Simulation summary

[r2SCAN+U] F₂Mn (Pnma): bulk modulus = 109 GPa; vs experiment: F2Mn (P42/mnm): bulk modulus 88.3 GPa (single crystal, Voigt-Reuss-Hill average of measured single-crystal constants)
[r²SCAN] Al₂B₁₀Mg₃ (P6/mmm): shear modulus = 136 GPa, Young's modulus = 324 GPa
[r2SCAN+U+rVV10] Br₅Cs₃Mn (I4/mcm): density = 4.10 g/cm³, energy above competing phases = 13 meV/atom; vs experiment: density 3.95 g/cm³ (Cs3CoCl5 type, X-ray density, X-ray powder diffraction)
[r²SCAN] galena (PbS): bulk modulus = 58 GPa; vs experiment: bulk modulus 59.3 GPa (galena)
[r2SCAN+rVV10] CuO₃Ta (R3̄c): volume = 10.9 Å³ per atom
[r²SCAN] N₃₂Sc₁₅Ti₁₆ (P4̄m2), wavelength: 633, thickness: 10: contrast of the reflectance between polarisations at 633 nm = 6 points, mean absorption of a small sphere in water from 400 to 700 nm = 11.8 μm² per μm³, mean absorption of a small sphere in water from 700 to 1350 nm = 23.8 μm² per μm³, mean ε2 of the transitions between bands from 800 to 2500 nm = 10.3
[HSE] BaCu₂O₄ (P4/mnc): formation energy = -1.18 eV per atom
[r²SCAN] Al₂AuCuTe₄ (I4̄2m), temperature: 300: lattice thermal conductivity along c at 300 K by the Boltzmann equation in r2SCAN = 0.79 W/(m K)
[r²SCAN] La₂O₄Sr (I4̄2d): shear modulus = 31 GPa, Young's modulus = 84 GPa
[r²SCAN] HfGeI6 (R3), (2-1-19) surface: surface energy = 0.08 J/m²
[r2SCAN+rVV10] B₄NbSc₂ (Imm2): magnetic moment = 0.00 μB per atom
[GGA-PBEsol] BiHg₄Ra₈Sn₃(110) surface (Pm3̄m): surface energy = 0.45 J/m²
[r²SCAN] TiMo3N4 (Fmm2): formation energy = -0.86 eV per atom
[PBEsol, with HSE06's band energies] w-BN (P63mc), carriers: holes: hole mobility from full matrix elements, along the best axis = 610 cm²/(V s), hole mobility in the basal plane, where the crystal is tetragonal, trigonal or hexagonal = 610 cm²/(V s), hole mobility along c, where the crystal is tetragonal, trigonal or hexagonal = 390 cm²/(V s), weighted hole mobility, the mobility times the density-of-states mass to the power 3/2 = 700 cm²/(V s), momentum relaxation time of holes = 280 fs, size of the Seebeck coefficient with 10¹⁸ holes per cm³, by that model = 500 μV/K
[r²SCAN] B₄Os₄Sr (P4₂/n) (remark: the magnetic order is undecided): largest atomic moment = 0.12 μB, magnetisation = 0.07 T, size of the spin polarisation at Fermi level = 11 %, lead of parallel spins over the best other order = 1 meV per magnetic atom
[r2SCAN+rVV10] F₃Ta (Pm3̄m): theoretical band gap = 0.00 eV
[the bands' velocities (r2SCAN, with PBEsol's spin-orbit correction)] RbAuZn (P-3m1), spin-orbit: if heavy: plasma energy in r2SCAN, with any correction for spin-orbit coupling = 3.93 eV
[r2SCAN+rVV10] double perovskite AgBr₆Cs₂Ga(100) surface: surface energy = 0.22 J/m²
[r²SCAN] MgZr (Pm3̄m): volume = 21.8 Å³ per atom
[r²SCAN] TlGdTi2O6 (Cmc21): shear modulus = 35 GPa, Young's modulus = 88 GPa
[r²SCAN] Mg2NbO2F3 (P2/m): volume = 11.0 Å³ per atom
[r²SCAN] La₂O₇Si₂ (C2/m): formation energy = -3.43 eV per atom
[r2SCAN+rVV10] w-InN: shear modulus = 56 GPa, Young's modulus = 148 GPa
[r2SCAN+rVV10] Ta₃Te₄ (P6₃/m): magnetic moment = 0.00 μB per atom
[r²SCAN] CuGaS₄Zn₂(210) surface (P222₁): ionization energy = 5.40 eV
[r2SCAN+DMFT at 600 K with a fixed double counting] Co₃Sn₂V₂ (P4̄m2): resistivity's change with a tenth of the assumed scattering rate = 47 %
[HSE] S₄SnSr₃ (R3̄m): theoretical least direct gap = 2.42 eV
[r²SCAN] MgZnTi2O6 (R3): formation energy = -2.95 eV per atom
[r2SCAN+rVV10] K4Ba3Bi7O21 (R-3m): bulk modulus = 126 GPa
[r²SCAN] Ge₂N₈Ti₉ (P3̄m1): volume = 10.6 Å³ per atom
[r2SCAN+rVV10] MgAl2SnSb4 (I-4): volume = 31.6 Å³ per atom
[r²SCAN] Ba₃O₅Ti(001) surface (Amm2): surface energy = 0.75 J/m²